Q: What does r2SCAN meta-GGA give for Li₂MgZr₂Cd in P3m1?
A: The volume is 22.3 A^3/atom.

Task: estimate the DFT (PBEsol) result for Cs₃Bi₂ in P6₃mc.
Answer: volume 48.2 A^3/atom
When Cs3Bi2 (C2/c) is measured, the volume is 50.91 Å³/atom (293 K, diffraction).

Q: What does r2SCAN meta-GGA give for SrZn₂As₂ in P6₃/mmc?
A: The volume is 26.3 A^3/atom.

Q: What does r2SCAN+rVV10 give for Li₅CdSnSb in R3m?
A: The volume is 18.4 A^3/atom.

Task: estimate the r2SCAN meta-GGA result for Na₄FeBi₄As in I4/mmm.
Answer: volume 26.5 A^3/atom

Q: What does r2SCAN+D4 give for (C₄H₄N₂)(C₂Cl₂) in P1̄?
A: The volume is 13.2 A^3/atom.

Q: What does r2SCAN+rVV10 give for NiFeS₂ in Pccm?
A: The volume is 16.8 A^3/atom.

Q: What does r2SCAN meta-GGA give for ZrTi₄Be₂N₂ in I4/mmm?
A: The volume is 12.5 A^3/atom.

Q: What does r2SCAN meta-GGA give for NaAuSb in Cmcm?
A: The volume is 25.5 A^3/atom.

Task: estimate the r2SCAN meta-GGA result for Zn₂PtO₄ in Imma.
Answer: volume 11.2 A^3/atom

Task: estimate the r2SCAN meta-GGA result for LiBF₄ (lithium fluoroborate) in I4₁/a.
Answer: volume 10.7 A^3/atom
Experiment gives LiBF4 (P3121) a volume of 12.67 Å³/atom (200 K, diffraction).

Task: estimate the r2SCAN meta-GGA result for LaNi₆P₂ in Cmcm.
Answer: volume 13.6 A^3/atom

Q: What does r2SCAN meta-GGA give for CaO2 in I41/acd?
A: The volume is 12.6 A^3/atom.

Task: estimate the DFT (PBE) result for Li2BaTe2 in I4/mmm.
Answer: volume 28.8 A^3/atom

Task: estimate the r2SCAN meta-GGA result for Cs₃Rb₂(SCN)₅ in P1.
Answer: volume 26.3 A^3/atom

Task: estimate the r2SCAN meta-GGA result for RbMnCrS2 in I-4m2.
Answer: volume 22.2 A^3/atom

Task: estimate the optB86b-vdW result for LaInBr₄ in I4₁/amd.
Answer: volume 33.3 A^3/atom

Task: estimate the r2SCAN+U result for K₃FeIF₅ in P4/m.
Answer: volume 21.9 A^3/atom

Q: What does DFT (PBE) give for Cs₃AgSn₄ in Ama2?
A: The volume is 47.6 A^3/atom.

Q: What does r2SCAN+rVV10 give for YCuTe₂ in P3m1?
A: The volume is 27.7 A^3/atom.

Task: estimate the HSE06 hybrid DFT result for Tl₄PbO₃ in P3m1.
Answer: volume 23.6 A^3/atom

Task: estimate the r2SCAN+rVV10 result for HgAl2Te4 in Cmce.
Answer: volume 33.6 A^3/atom

Q: What does DFT (PBE) give for LaSbAs in P4/nmm?
A: The volume is 27.7 A^3/atom.

Task: estimate the r2SCAN+rVV10 result for Rb₂TlCoCl₆ in Fm3̄m (ISPIN = 1).
Answer: volume 27.2 A^3/atom